Simulation summary

## hexagonal Tl3ClBr2 (space group P-6m2, #187), +2.4% (0001) biaxial strain, out-of-plane dimension fixed
PET-MAD-S 1.6 (machine-learned potential) results
remark: without LO-TO splitting
ω_max(Γ): 129 1/cm

## wurtzite HgTe (space group P63mc), -0.75% biaxial strain in the (11-20) plane
GGA-PBEsol results
remark: without LO-TO splitting
ω_max(Γ): 137 1/cm
observed: HgTe (zinc blende, F-43m): highest zone-centre phonon 116 cm⁻¹ (film, 1.5 K, resonant Raman scattering)

## trigonal In2Al3YN6 (space group P3m1, #156), in the YAl3Ga2N6 lattice
GGA-PBEsol results
average distance from each atom to its closest neighbor: 2.094 Å
average of the 6 shortest interatomic distances from the In site: 2.209 Å

## orthorhombic PtTiSi (space group Pnma, #62), +2.4% (100) biaxial strain, out-of-plane dimension fixed
GGA-PBE results
energy relative to the unstrained structure: 22.14 meV atom⁻¹
average of the two in-plane principal stresses (tension taken as positive): 9.508 GPa